Computed values

Formula & Space group & System & Theory & Remark & Result & lab value \\
\hline
In₂GeS & I-42d & - & HSE06 with spin-orbit coupling where it matters, at 300 K & - & electron density-of-states effective mass (HSE06) 0.05 mₑ & - \\
TmMoO₄ & C2/c & - & r2SCAN meta-GGA & - & bulk modulus 175 GPa & - \\
potassium orthostannate & P-1 & - & r2SCAN meta-GGA & - & bulk modulus 39 GPa & - \\
chalcopyrite magnesium silicon arsenide & - & - & HSE06 hybrid DFT & - & phonon thermal conductivity in the direction of highest conductivity at 300 K from HSE06 Boltzmann transport calculations 19.98 W/(m·K) & - \\
beta-germanium diselenide & - & - & r2SCAN+D4 & - & volume 29.9 Å³ per atom & - \\
YSc₃S₆ & P2₁/m & - & strained cells' levels (r2SCAN, without spin-orbit coupling) & - & conduction-band deformation potential 3.1 eV & - \\
CaZnSiO4·H2O & Cc & - & r2SCAN meta-GGA & - & shear modulus μ 46 GPa; Young's modulus E 120 GPa & - \\
KLa₂NbO₆ & C2/m & - & HSE06 hybrid DFT & - & phonon thermal conductivity in the direction of highest conductivity at 300 K from HSE06 Boltzmann transport calculations 4.08 W/(m·K) & - \\
La2Sn2O7 & Fd-3m & - & HSE06 hybrid DFT & - & phonon thermal conductivity in the direction of highest conductivity at 300 K from HSE06 Boltzmann transport calculations 6.46 W/(m·K) & - \\
ZnInON & Pca2₁ & - & r2SCAN+rVV10 & - & lattice thermal conductivity κa at 300 K from r2SCAN BTE calculations 24.98 W/(m·K); b-axis lattice thermal conductivity at 300 K from the Boltzmann transport equation with r2SCAN 23.90 W/(m·K); lattice contribution to the c-axis thermal conductivity at 300 K from Boltzmann transport theory at the r2SCAN level 29.38 W/(m·K); phonon mean-free-path at a normalised accumulated thermal conductivity of 0.5 at 300 K (Peierls–Boltzmann equation, r²SCAN) 108.1 nm; average lattice thermal conductivity κL at 300 K without isotope scattering (Boltzmann transport equation, r2SCAN) 27.41 W/(m·K); four-phonon contribution to the total scattering rate of heat-carrying phonons at 300 K (BTE, r2SCAN) 7.8 % & - \\
Cs₆ReAs₄ & P6₃mc & - & r2SCAN+rVV10 & - & width of the photon-energy range with indefinite permittivity 0.00 eV; C* (CIE L*C*h) 12; lightness in CIE L*a*b* colour space 52; color coordinate a* -11; CIE b* 2; minimum plasma energy over polarizations 0.56 eV & - \\
CaCd₃Se₄ & I-42m & - & r2SCAN+rVV10 & - & bulk modulus 48 GPa & - \\
CoAl₃O₆ & R3 & - & r2SCAN+U+rVV10 & - & mass density 4.62 g/cm³; energy above the lowest-energy combination of other phases 21 meV per atom & - \\
Ca₃Ta₆O₁₁ & P-3m1 & - & HSE06 hybrid DFT & - & calculated smallest direct gap 1.80 eV & - \\
perovskite YGaO₃ & - & - & r2SCAN meta-GGA & - & bulk modulus 201 GPa & - \\
LiEuSn & P-6m2 & - & r2SCAN meta-GGA & - & shear modulus μ 29 GPa; Young's modulus E 68 GPa & - \\
gurimite (barium orthovanadate) & - & - & r2SCANh & - & volume 15.8 Å³ per atom & volume 15.88 Å³/atom (diffraction) \\
cubic double perovskite Sr₂AlSbO₆ & - & - & an independent-particle absorption spectrum (r2SCAN, shifted to HSE06's gap) & - & calculated absorption onset offset E_onset − Eg 0.82 eV; Δn(589 nm) 0.000; refractive index at a wavelength of 589 nm 1.88 & - \\
HgIn₂O₄ & Fd-3m & (311) surface plane & r2SCAN meta-GGA & may be polar & E_surf 1.16 J m⁻² & - \\
Ca₅Bi₂Sb₂ & Cmce & - & r2SCAN+rVV10 & - & majority-minus-minority spin polarisation of the current 0.00 %; r.m.s. velocity on the Fermi surface 1.99 10⁵ m/s; minimum plasma frequency over all directions 0.38 eV; resistivity × mean free path (ρλ) 146.6 10⁻¹⁶ Ω m²; resistivity × electron MFP, best axis 97.6 10⁻¹⁶ Ω m²; product of bulk resistivity and mean free path along the least favourable axis 643.6 10⁻¹⁶ Ω m² & - \\
Zn₂SnS₄ & I-4 & - & r2SCAN meta-GGA & - & mass density 4.00 g/cm³; energy above the lowest-energy combination of other phases 45 meV per atom & - \\
La3Al2O7 & I4/mmm & (102) surface & r2SCAN meta-GGA & - & WF 2.49 eV & - \\
Ra₄Bi₂O & I4mm & - & Boltzmann equation in r2SCAN+rVV10 & - & relative coherence contribution to the lattice thermal conductivity at 300 K (dispersion-corrected r2SCAN) 8.70 %; ratio of maximum to minimum directional lattice thermal conductivity at 300 K from the Boltzmann transport equation with the r2SCAN functional 1.75; lattice contribution to the thermal conductivity along the least conducting axis at 300 K, calculated by solving the BTE with the r²SCAN functional 0.61 W/(m·K); mean fractional phonon linewidth ⟨Γ/ω⟩ at T = 300 K from vdW-corrected r²SCAN 3.5 %; average lattice thermal conductivity at 300 K from the Boltzmann transport equation with r2SCAN 0.92 W/(m·K) & - \\
rutile vanadium dioxide & P4₂/mnm & - & Meep, on r2SCAN & - & extinction ratio of the wire-grid polariser at a wavelength of 365 nm 15.3 dB; wire-grid polarizer transmittance at 365 nm 74 % & - \\
PaSc₃Os₄ & P4/mmm & (103) surface plane & r2SCAN meta-GGA & - & WF 3.44 eV & - \\
GdTb(PO₄)₂ & I-4m2 & - & r2SCAN meta-GGA & - & phonon mean-free-path at a normalised accumulated thermal conductivity of 0.5 at 300 K (Peierls–Boltzmann equation, r²SCAN) 71.9 nm; four-phonon contribution to the total scattering rate of heat-carrying phonons at 300 K (BTE, r2SCAN) 4.9 % & - \\
SrRh₂B₂ & Fddd & - & Meep, on r2SCAN & - & wire-grid polarization extinction ratio (PER) at 365 nm 21.7 dB; transmittance of the wire-grid polarizer at 365 nm 65 % & - \\
orthorhombic molybdenum digermanide & - & - & r2SCAN+rVV10 & - & shear modulus μ 128 GPa; Young's modulus E 309 GPa & - \\
TiV₂C₂ & Immm & - & r2SCAN meta-GGA & - & enthalpy of formation -0.73 eV per atom & - \\
NaAg₃O₂ & Ibam & - & r2SCAN meta-GGA & - & shear modulus μ 16 GPa; Young's modulus E 44 GPa & - \\
Ag2Al2TeSe3 & C2 & - & HSE06 hybrid DFT & - & calculated band gap 2.20 eV & - \\
Zr₂Se₃ & R-3 & - & r2SCAN meta-GGA & - & avg. imaginary dielectric constant from band-to-band transitions (800–2500 nm) 17.5; average C_abs/V of a small sphere in water (λ = 700–1350 nm) 11.3 μm² per μm³; average C_abs/V of a small sphere in water (λ = 400–700 nm) 15.1 μm² per μm³ & - \\